Simulation summary

compound  space group  case  method  remark  result  experiment
MgAs2O4  C2/m  -  PBEsol+D3  -  calculated band gap E_g 2.7 eV  -
Rb₂KTlCl₄  P2/m, #10  -  DFT (LDA)  -  static relative permittivity 7  -
Mg₂ZnCdPt₂O₈  Imm2, #44  uniaxial strain ε = -1% along [010]  DD-RSH-CAM  -  calculated band gap E_g 4.0 eV  -
RbSrMg₄  F-43m, #216  cell parameters taken from BaSrMg₄  WC  doubtful  DOS near E_F (about ±0.2 eV) 0.792 states/eV per atom  -
AlB2-type manganese diboride  P6/mmm, #191  -  optB88-vdW  -  DOS near E_F (about ±0.4 eV) 0.282 states/eV per atom; largest local spin magnetic moment μ_spin 2.277 μB  ordered moment 2.6 μB (powder, for Mn, neutron diffraction)
WTiSiGe  Pmm2, #25  -  DFT-PBEsol  -  DOS near E_F (about ±0.2 eV) 0.397 states/eV per atom; Hill-averaged shear modulus G_H 70.17 GPa; isotropic Young's modulus in the Voigt–Reuss–Hill (VRH) scheme 186.2 GPa; Poisson's ratio ν_H in the Hill approximation 0.327; isotropic aggregate V_P 5.436 km/s; S-wave velocity of the polycrystalline material 2.757 km/s  -
Sc₆Co₂Ni₃Pt  I4mm, #107  -  HISS  -  DOS near E_F (about ±0.4 eV) 0.367 states/eV per atom; electron spin polarization in an energy window around E_F 36.53 %; largest local spin magnetic moment μ_spin 1.635 μB  -
K₂AuAs  Cmcm, #63  -  evGW0@r²SCAN  -  calculated smallest valence-to-conduction band gap at the same k-point 1.846 eV  -